Q: What does DFT (r2SCAN) give for the As_Bi defect in Bi2Sb2Te3 (space group R-3m) (on 1 of 8 sublattice sites)?
A: The lattice parameter along the a axis is 4.359 Å, the cell length c is 43.28 Å, the mean distance between the dopant and its 3 nearest neighbours is 2.802 Å and the ΔV/V (per-atom volumes) is -1.389 %.

Q: What does DFT (r2SCAN) give for Sn2In2AgAu7 (space group C2/m)?
A: The lattice parameter along the a axis is 5.603 Å, the lattice constant b is 5.602 Å and the cell length c is 17.34 Å.

Task: estimate the DFT (r2SCAN) result for Zn8Ge8SiAs15 (space group C2).
Answer: lattice parameter along the a axis 11.30 Å, lattice constant b 11.32 Å and cell length c 12.55 Å

Q: What does DFT (r2SCAN) give for the Zn_Pt defect in PdPtHf4 (space group P4/mmm) (on 1 of 4 sublattice sites)?
A: The lattice parameter along the a axis is 3.264 Å, the cell length c is 10.87 Å, the mean distance between the dopant and its 8 nearest neighbours is 2.875 Å and the ΔV/V (per-atom volumes) is 0.254 %.

Task: estimate the DFT (r2SCAN) result for the Ag_Cu defect in AlCu4Hf (space group F-43m) (on 1 of 16 sublattice sites).
Answer: lattice parameter along the a axis 6.930 Å, mean distance between the dopant and its 6 nearest neighbours 2.530 Å and ΔV/V (per-atom volumes) 2.136 %

Task: estimate the DFT (PBEsol) result for the Li_Ag defect in AgAuLa6 (space group C2/m) (on 1 of 4 sublattice sites).
Answer: lattice parameter along the a axis 7.442 Å, lattice constant b 7.481 Å, cell length c 9.243 Å, mean distance between the dopant and its 8 nearest neighbours 3.270 Å and ΔV/V (per-atom volumes) 0.068 %

Q: What does DFT (r2SCAN) give for α-PtTi?
A: The lattice parameter along the a axis is 4.604 Å, the lattice constant b is 2.758 Å, the cell length c is 4.855 Å, the ρ is 13.09 g/cm^3, the average nearest-neighbour interatomic distance is 2.740 Å and the shortest nearest-neighbor distance is 2.740 Å.
When PtTi (Pmma) is measured, a = 4.55 Å (powder, X-ray diffraction, on the paper's own axes).

Task: estimate the DFT (r2SCAN) result for the Pd_Cu defect (site 1 of 2) in Cu4Ag3 (space group R3) (on 1 of 16 sublattice sites).
Answer: lattice parameter along the a axis 7.173 Å, cell length c 6.674 Å, mean distance between the dopant and its 12 nearest neighbours 2.737 Å and ΔV/V (per-atom volumes) 0.833 %

Q: What does DFT (r2SCAN) give for Y substituting for Ra in RaAl2Te4 (space group I422) (1 in 4)?
A: The lattice parameter along the a axis is 8.587 Å, the cell length c is 6.741 Å, the mean distance between the dopant and its 8 nearest neighbours is 3.414 Å and the ΔV/V (per-atom volumes) is -5.685 %.

Q: What does DFT (r2SCAN) give for the Bi_Se defect (site 2 of 4) in Cd3Mg3S2Se4 (space group Cm) (on 1 of 12 sublattice sites)?
A: The lattice parameter along the a axis is 15.77 Å, the lattice constant b is 4.152 Å, the cell length c is 10.13 Å, the mean distance between the dopant and its 4 nearest neighbours is 2.812 Å and the ΔV/V (per-atom volumes) is 1.367 %.

Task: estimate the DFT (r2SCAN) result for the Mn_Co defect in CoIrMo2 (space group P4/mmm) (on 1 of 8 sublattice sites).
Answer: lattice parameter along the a axis 2.704 Å, cell length c 7.534 Å, mean distance between the dopant and its 12 nearest neighbours 2.648 Å and ΔV/V (per-atom volumes) 0.119 %

Q: What does DFT (r2SCAN) give for Ga8N7P (space group Cm)?
A: The lattice parameter along the a axis is 10.67 Å, the lattice constant b is 6.526 Å and the cell length c is 7.776 Å.

Q: What does DFT (r2SCAN) give for the Ag_Pd defect in In3Pd2 (space group P-3m1) (on 1 of 12 sublattice sites)?
A: The lattice parameter along the a axis is 4.562 Å, the cell length c is 5.583 Å, the mean distance between the dopant and its 11 nearest neighbours is 2.928 Å and the ΔV/V (per-atom volumes) is 0.779 %.

Task: estimate the DFT (r2SCAN) result for Ti4Mo (space group P-1).
Answer: lattice parameter along the a axis 4.354 Å, lattice constant b 4.717 Å and cell length c 8.418 Å

Task: estimate the hybrid DFT (HSE06) result for orthorhombic FeLuO3.
Answer: lattice parameter along the a axis 5.554 Å, lattice constant b 7.605 Å, cell length c 5.225 Å, ρ 8.390 g/cm^3, average nearest-neighbour interatomic distance 2.042 Å and shortest nearest-neighbor distance 2.001 Å
Measurements on it find a = 5.547, b = 7.565, c = 5.213 Å (diffraction, on the paper's own axes) and a density of 8.46 g/cm³ (single crystal, X-ray density, X-ray diffraction).

Q: What does DFT (r2SCAN) give for AlNiTh (space group P31m)?
A: The lattice parameter along the a axis is 7.024 Å and the cell length c is 4.073 Å.

Q: What does DFT (r2SCAN) give for the Cu_Ru defect (next to 1 In, 7 Nb and 6 Ru) in InRu4Nb3 (space group R-3m) (on 1 of 16 sublattice sites)?
A: The lattice parameter along the a axis is 4.476 Å, the cell length c is 21.93 Å, the mean distance between the dopant and its 14 nearest neighbours is 2.904 Å and the ΔV/V (per-atom volumes) is -0.215 %.

Q: What does DFT (r2SCAN) give for the Pt_Ta defect in A15 AuTa3 (on 1 of 24 sublattice sites)?
A: The lattice parameter along the a axis is 5.200 Å, the mean distance between the dopant and its 14 nearest neighbours is 3.015 Å and the ΔV/V (per-atom volumes) is -0.610 %.

Task: estimate the DFT (PBEsol) result for the Zn_Ag defect in Ag2K3F7 (space group Ccce) (on 1 of 4 sublattice sites).
Answer: lattice parameter along the a axis 6.055 Å, lattice constant b 21.29 Å, cell length c 6.054 Å, mean distance between the dopant and its 6 nearest neighbours 2.009 Å and ΔV/V (per-atom volumes) -3.147 %

Q: What does DFT (r2SCAN) give for the Zn_Ag defect in Ag2La2O5 (space group C2/m) (on 1 of 8 sublattice sites)?
A: The lattice parameter along the a axis is 13.15 Å, the lattice constant b is 4.208 Å, the cell length c is 5.257 Å, the mean distance between the dopant and its 4 nearest neighbours is 2.001 Å and the ΔV/V (per-atom volumes) is -0.593 %.

Q: What does DFT (r2SCAN) give for the Ga_Ge defect (next to 4 Ge) in ordered Ge0.75Si0.25 (space group Cmcm) (on 1 of 24 sublattice sites)?
A: The lattice parameter along the a axis is 7.946 Å, the lattice constant b is 11.24 Å, the cell length c is 3.954 Å, the mean distance between the dopant and its 4 nearest neighbours is 2.417 Å and the ΔV/V (per-atom volumes) is 0.060 %.

Q: What does DFT (r2SCAN) give for the Y_La defect in NiLaSrO4 (space group Cmcm) (on 1 of 4 sublattice sites)?
A: The lattice parameter along the a axis is 5.362 Å, the lattice constant b is 12.35 Å, the cell length c is 5.376 Å, the mean distance between the dopant and its 9 nearest neighbours is 2.537 Å and the ΔV/V (per-atom volumes) is -1.026 %.

Q: What does DFT (r2SCAN) give for Sb substituting for Si in V3Mo3Si2 (space group R32) (1 in 8)?
A: The lattice parameter along the a axis is 6.795 Å, the cell length c is 8.318 Å, the mean distance between the dopant and its 12 nearest neighbours is 2.753 Å and the ΔV/V (per-atom volumes) is 1.824 %.

Q: What does DFT (PBEsol) give for the Be_In defect in rocksalt indium monoselenide (space group Fm-3m) (on 1 of 16 sublattice sites)?
A: The lattice parameter along the a axis is 5.796 Å, the mean distance between the dopant and its 6 nearest neighbours is 2.774 Å and the ΔV/V (per-atom volumes) is -0.740 %.

Q: What does DFT (r2SCAN) give for Ga7As5Sb2 (space group Imm2)?
A: The lattice parameter along the a axis is 4.106 Å, the lattice constant b is 28.76 Å and the cell length c is 5.782 Å.

Q: What does hybrid DFT (HSE06) give for rocksaline MoMgN2?
A: The lattice parameter along the a axis is 2.891 Å and the cell length c is 10.49 Å.
When MoMgN2 (P63/mmc) is measured, a = 2.911, c = 10.55 Å (298 K, diffraction).

Task: estimate the r2SCAN+D3(BJ) result for W4TaS8Se2 (space group Cm).
Answer: lattice parameter along the a axis 12.54 Å, lattice constant b 3.234 Å, cell length c 14.42 Å, ρ 7.879 g/cm^3, average nearest-neighbour interatomic distance 2.422 Å and conventional-cell β 106.4 °

Task: estimate the DFT (r2SCAN) result for Zn3Mg3S4Te2 (space group P3m1).
Answer: lattice parameter along the a axis 4.062 Å and cell length c 20.30 Å

Q: What does DFT (r2SCAN) give for MoW2Ta3 (space group P4/mmm)?
A: The lattice parameter along the a axis is 3.225 Å, the cell length c is 9.683 Å, the ρ is 16.59 g/cm^3, the average nearest-neighbour interatomic distance is 2.791 Å and the mean separation ⟨d⟩ between tantalum and its 8 closest neighbors is 2.794 Å.

Task: estimate the DFT (r2SCAN) result for Cd substituting for In in In2GaAs3 (space group I-4m2) (25% Cd).
Answer: lattice parameter along the a axis 4.163 Å, cell length c 18.26 Å, mean distance between the dopant and its 4 nearest neighbours 2.624 Å and ΔV/V (per-atom volumes) -0.563 %

Q: What does DFT (r2SCAN) give for ordered In0.75Ga0.25P (space group Pm)?
A: The lattice parameter along the a axis is 6.723 Å, the lattice constant b is 4.080 Å and the cell length c is 7.091 Å.

Task: estimate the DFT (r2SCAN) result for the F_C defect in rocksalt titanium carbide (space group Fm-3m) (on 1 of 27 sublattice sites).
Answer: lattice parameter along the a axis 4.335 Å, mean distance between the dopant and its 6 nearest neighbours 2.298 Å and ΔV/V (per-atom volumes) 0.500 %